VRh (P4/mmm): theory against experiment

Lattice constant a: experiment: 2.749 Å (diffraction) | calculated: DFT-PBEsol 2.699 Å; DFT (r2SCAN) 2.719 Å
Volume: experiment: 13.58 Å³/atom (diffraction) | calculated: DFT (LDA) 12.92 Å³/atom; WC 13.27 Å³/atom; SG4 13.22 Å³/atom; rMS-RPBEl 13.47 Å³/atom; DFT-PBEsol 13.19 Å³/atom; MS-B86bl 13.43 Å³/atom; r²SCAN+rVV10 13.29 Å³/atom; HISS+SOC 13.09 Å³/atom; hybrid DFT (HSE06) 13.17 Å³/atom; optB88-vdW 13.68 Å³/atom; revTPSS 13.26 Å³/atom; DFT (r2SCAN) 13.4 Å³/atom; BEEF-vdW 13.8 Å³/atom; DFT-PBE 13.67 Å³/atom
Lattice constant c: experiment: 3.595 Å (diffraction) | calculated: DFT-PBEsol 3.62 Å; DFT (r2SCAN) 3.626 Å